Calculated properties

With DFT (PBEsol), we obtain for Hg2Be2S3Te (#8) a mean atomic volume of 21.3 Å3/atom. With DFT (PBEsol), we obtain for ErNiO2 (R-3m) (remark: not the ground state) a mean atomic volume of 14.6 Å3/atom. Calculations on W2CrS4Se2 (#156) with r2SCAN+rVV10 yield a mean atomic volume of 18.9 Å3/atom. With r2SCAN+rVV10, we obtain for SrHfPb2O6 (#216) a mean atomic volume of 14.4 Å3/atom. With PET-OMAD-S (machine-learned potential), we obtain for NaAlSiS4 (I-4) a mean atomic volume of 23.3 Å3/atom. Calculations on FrK2Au3Sb2 (#166) with r2SCAN meta-GGA yield a mean atomic volume of 32.9 Å3/atom. Calculations on La4Bi3Te (#69) with r2SCAN meta-GGA yield a mean atomic volume of 36.2 Å3/atom. Measurements on CS14 (R-3m) at ambient pressure find a volume of 25.30 Å³/atom (diffraction). With optB88-vdW, we obtain for CS14 (#166) (at 0.5 gigapascals) a mean atomic volume of 24.3 Å3/atom. With HSE06 hybrid DFT, we obtain for MnZrF6 (#148) (remark: doubtful) a mean atomic volume of 17.6 Å3/atom. Calculations on Ag2HgGeS2Se2 (#42) with HSE06 hybrid DFT yield a mean atomic volume of 25.0 Å3/atom. Measurements on MoO3 (P21/c) find a volume of 13.34 Å³/atom (diffraction). With PET-OMAD-S (machine-learned potential), we obtain for β′-MoO3 (#14) a mean atomic volume of 13.5 Å3/atom. With DFT (PBEsol), we obtain for MoFeCo4Al2 (#166) a mean atomic volume of 11.8 Å3/atom. Calculations on AgAu2InSn2 (P-4m2) with WC yield a mean atomic volume of 23.2 Å3/atom. Calculations on MnRh2Ga (#225) (parallel spin configuration) with DFT-LDA yield a mean atomic volume of 13.0 Å3/atom. Calculations on Sc5PdGe4 (#123) with DFT (PBEsol) yield a mean atomic volume of 18.0 Å3/atom. Calculations on Fe7Ni2 (#162) with MEAM (force field) yield a mean atomic volume of 11.7 Å3/atom. With r2SCAN meta-GGA, we obtain for Pb2Cd2SnSe5 (C2/m) a mean atomic volume of 26.4 Å3/atom. With r2SCAN meta-GGA, we obtain for ZnOsPd6 (#123) a mean atomic volume of 14.6 Å3/atom. Calculations on SrZnSSe (#160) with r2SCAN meta-GGA yield a mean atomic volume of 22.9 Å3/atom. With DFT (PBEsol), we obtain for TiNb3Ga4 (#25) ((001) biaxial strain, ε = +3%) a mean atomic volume of 16.8 Å3/atom. Calculations on Be2HgZnSeTe3 (#25) with DFT (PBEsol) yield a mean atomic volume of 25.0 Å3/atom. With TPSS, we obtain for HfZr3O8 (#121) a mean atomic volume of 11.3 Å3/atom. Experiment gives MnSi (P213) a volume of 11.84 Å³/atom (diffraction). With MACE-MPA-0 (machine-learned potential), we obtain for B20 MnSi (P213) a mean atomic volume of 11.8 Å3/atom. With r2SCAN meta-GGA, we obtain for NiAs-type ScTe ((10-10) biaxial strain, ε = -1.5%) a mean atomic volume of 25.4 Å3/atom.